First-principles data

When Ag2CuNbTe4 in P-42m is calculated with an optimally tuned hybrid (PBE-based, with a spin-orbit correction), the calculated excess of the least direct gap over the band gap, by the optimally tuned hybrid is 0.54 eV.
We ran r2SCAN+rVV10 on the (010) surface of Sr(OH)2·H2O in Pmc21 and found that its ionization potential is 6.03 eV.
When zinc-blende CdS in F-43m is calculated with r2SCAN+rVV10, the density is 4.79 g/cm³, the energy above competing phases is -393 meV/atom and the cohesive energy is 2.99 eV/atom. In the lab, it shows a density of 4.82 g/cm³ (cubic). In the lab, CdS (P63mc) shows a cohesive energy of 128 kcal/mol.
When YMn4Al8 in I4/mmm is calculated with r2SCAN+DMFT at 600 K with a fixed double counting, the magnetic ions' share of the states at the poorer edge of the gap by DMFT, taken as 0 if there is no gap or a wide band sets it is 0.00 %.
When Rb2S3 in Cmc21 is calculated with derived from DFT (r2SCAN), the band gap of the r2SCAN run from which G0W0 starts is 1.61 eV.
We ran DFT-r2SCAN on Gd5Pt3 in P63/mcm and found that its volume is 24.9 Å³ per atom.
We ran DFT-HSE06 on ordered Mg0.8Cd0.2S in R3m and found that its volume is 23.2 Å³ per atom.
We ran r2SCAN0 on Sr5Sb2O2 in Ima2 and found that its calculated least direct gap is 2.90 eV, its calculated band gap with spin-orbit coupling is 2.65 eV, its density is 4.49 g/cm³ and its energy above competing phases is 61 meV/atom.
When the (11-20) facet of ScNi5 in P6/mmm is calculated with DFT-r2SCAN, the work function is 4.37 eV.
We ran DFT-r2SCAN on Bi2O3 in P-421c and found that its shear modulus is 30 GPa and its Young's modulus is 70 GPa. Measurements on Bi2O3 (β (tetragonal)) find a Young's modulus of 90 GPa (490 nm film on fused quartz, (021) oriented, nanoindentation).
We ran DFT-HSE06 on Cu2InAlSe2S2 in P1 and found that its calculated band gap is 1.73 eV.
We ran r2SCAN+U on NiGeO2 in P21 and found that its largest atomic moment is 1.53 μB, its magnetisation is 0.00 T and its lead of parallel spins over the best other order is -34 meV per magnetic atom.
When Mo2S3 in P21/m is calculated with DFT-r2SCAN, the bulk modulus is 105 GPa.
When V3O6(AsO4) in P-4 is calculated with r2SCAN+U, the formation energy is -2.06 eV per atom.
We ran DFT-r2SCAN on Sc6Ni2Rh in Immm and found that its formation energy is -0.46 eV per atom.
When KBaPS4 in Pnma is calculated with DFT-r2SCAN, the volume is 28.4 Å³ per atom. Experimentally, it has a volume of 28.05 Å³/atom (diffraction).
When K3NaP2O6F2 in P-3m1 is calculated with DFT-r2SCAN, the volume is 14.9 Å³ per atom. Experiment gives K3NaP2O6F2 (P-3m1) a volume of 15.14 Å³/atom (diffraction).
We ran r2SCAN+rVV10 on KCuZnTe2 in Cm and found that its formation energy is -0.62 eV per atom.
We ran spin-polarised G₀W₀@HSE06 (with r2SCAN+U's spin-orbit coupling added) on Mg4VO5 in C2/m (start: HSE06) and found that its band gap by G0W0 from HSE06 with spin-orbit coupling is 4.29 eV, its splitting of the conduction edge between the spins by G0W0 from HSE06 with spin-orbit coupling is 0.00 eV and its margin from the conduction edge up to the lowest empty d level by G0W0 from HSE06 with spin-orbit coupling is 1.68 eV.
When the (100) surface of Pa3Ge in Pm-3m is calculated with DFT-r2SCAN, the surface energy is 1.60 J/m².
We ran DFT-HSE06 on InAsSe in Pnma and found that its calculated least direct gap is 1.27 eV.
We ran DFT-r2SCAN on the (111) facet of TaGe in P213 and found that its surface energy is 2.11 J/m².
We ran DFT-r2SCAN on the (100) facet of TaMnIr2 in P4/mmm and found that its surface energy is 2.68 J/m².
We ran r2SCAN+rVV10 on the (021) facet of (C4H4N2)(C2I2) in P-1 and found that its surface energy is 0.17 J/m².
We ran DFT-r2SCAN on Rb2ZnH4 in Pnma and found that its net magnetic moment is 0.00 μB per atom.
When BaRh5As3 in Cmcm is calculated with r2SCAN+DMFT at 600 K with a fixed double counting, paramagnetic, the paramagnet's gap by DMFT is 0.0 eV, the mass enhancement by DMFT is 1.14, the electronic heat capacity coefficient γ by DMFT, per formula unit is 10.9 mJ/(mol K²), the largest instantaneous local moment along one axis by DMFT is 1.20 μB and the paramagnet's largest lasting local moment along one axis by DMFT is 0.06 μB.
When the (100) facet of Ti4CN in P21/c is calculated with DFT-r2SCAN, the surface energy is 2.81 J/m².
We ran r2SCAN+rVV10 on SiI2Br in Pnma and found that its formation energy is -0.53 eV per atom.
When NbNiAs2 in Pnma is calculated with DFT-r2SCAN, the density is 8.11 g/cm³, the energy above competing phases is 1 meV/atom, the cohesive energy is 4.74 eV/atom and the states at Fermi level is 0.38 per eV per atom.
We ran DFT-HSE06 on GdScO3 in Pnma and found that its calculated least direct gap is 6.19 eV and its calculated band gap with spin-orbit coupling is 6.16 eV.
We ran r2SCAN+rVV10 on SnSb2Te3 in P3m1 and found that its shear modulus is 24 GPa and its Young's modulus is 60 GPa.
We ran DFT-r2SCAN on CaAuTl in Pnma and found that its net magnetic moment is 0.00 μB per atom.